Simulation summary

When MoP in P-6m2 (+1.5% uniaxial strain along [1-100]) is calculated with DFT (LDA), the volume is 14.1 Å³ per atom. Experimentally, unstrained MoP (P-6m2) has a volume of 14.35 Å³/atom (diffraction).
We ran DFT-PBEsol on TiVGe₂ (titanium vanadium germanide) in P4/mmm, No. 123 and found that its volume is 16.0 Å³ per atom.
We ran PBE+SOC on the W-Ag compound W₃Ag in Pm3̄m, No. 221 and found that its volume is 16.0 Å³ per atom.
We ran rev-vdW-DF2 on B1 calcium sulfide and found that its volume is 22.9 Å³ per atom. In experiments on it, the volume is 23.03 Å³/atom (diffraction).
We ran DFT (r2SCAN) on LaScP₂ (lanthanum scandium phosphide) in P4/mmm, No. 123 and found that its volume is 23.8 Å³ per atom.
We ran DFT-PBE on the Mg-Ag-Au compound Mg₂AgAu in P4/mmm, No. 123 and found that its volume is 18.2 Å³ per atom.
We ran PET-OMat-S (machine-learned potential) on gamma-magnesium orthosilicate and found that its volume is 9.7 Å³ per atom. In the lab, Mg2SiO4 (Fd-3m) shows a volume of 9.36 Å³/atom (diffraction).
We ran DFT-PBE on AlBN₂ in P4̄m2, No. 115 and found that its volume is 8.2 Å³ per atom.
We ran DFT-PBEsol on platinum(II) sulfide (PtS) in P4₂/mmc, No. 131 (-1.5% biaxial strain in the (001) plane) and found that its volume is 18.0 Å³ per atom. Experimentally, unstrained PtS (P42/mmc) has a volume of 18.36 Å³/atom (diffraction).
When zinc-blende aluminum arsenide in F4̄3m, No. 216 is calculated with GFN1-xTB (tight binding), the volume is 21.7 Å³ per atom. Measurements on it find a volume of 22.67 Å³/atom (diffraction).
When Sc2AlN3 in Immm is calculated with MACE-MPA-0 (machine-learned potential), the volume is 10.5 Å³ per atom.
We ran PET-OMAD-S (machine-learned potential) on the Pt-Li compound Pt₇Li in Fm3̄m, No. 225 and found that its volume is 14.5 Å³ per atom. Experimentally, it has a volume of 14.41 Å³/atom (diffraction).